Simulation summary

formula, symmetry, system, functional, remark, result, lab value
Al2CuNi, No. 123, -, DFT (LDA), -, heat of formation -0.48 eV atom⁻¹, -
orthorhombic tridymite (SiO2), C2221, -, DFT (PBEsol), -, mean atomic volume 15.4 Å^3/atom, volume = 15.08 Å³/atom (diffraction)
CoMg3O8Si2, No. 26, -, DFT (r2SCAN), -, theoretical bandgap 1.52 eV, -
ordered Sn0.5Ge0.5STe, No. 6, under an applied pressure of 6 GPa, PBE+D3(BJ), -, a 5.654 Å; b 3.745 Å; lattice parameter c 6.183 Å; ρ 6.521 g/cm3; average nearest-neighbour interatomic distance 2.611 Å; minimum first-shell distance around S 2.376 Å, -
B3BiNi4O10, No. 8, -, DFT (r2SCAN), -, maximum local spin moment 1.700 μ_B, -
Cl6K3Sc, No. 225, -, DFT (r2SCAN), -, ρ 1.989 g/cm3; average nearest-neighbour interatomic distance 2.789 Å; a 10.78 Å; average distance from the Sc site to its 6 nearest neighbors 2.477 Å, -
rosiaite-type CaO6Sb2, -, "+2.25% uniaxial deformation along [1-100], cell otherwise fixed", DFT (PBEsol), -, static ε_r 9.9, -
CsNaTe, No. 129, -, GW (G0W0@PBE), -, theoretical bandgap 3.16 eV, -
C3Ta2Ti, No. 12, uniaxial [100] strain of -3%, DFT (PBEsol), -, maximum first-shell bond length around carbon 2.236 Å; average transverse strain 0.586 %, -
Ge2NiPt3Si2, No. 6, -, SCAN, doubtful: it includes the strain energy of another functional's geometry, heat of formation -0.64 eV atom⁻¹, -
CN7Nb8, No. 12, -, DFT (PBEsol), -, mean atomic volume 10.5 Å^3/atom, -
AgCl4Sb, No. 2, -, PBE+D3(BJ), -, a 3.350 Å; b 6.634 Å; lattice parameter c 7.269 Å; ρ 4.157 g/cm3; average nearest-neighbour interatomic distance 2.548 Å, -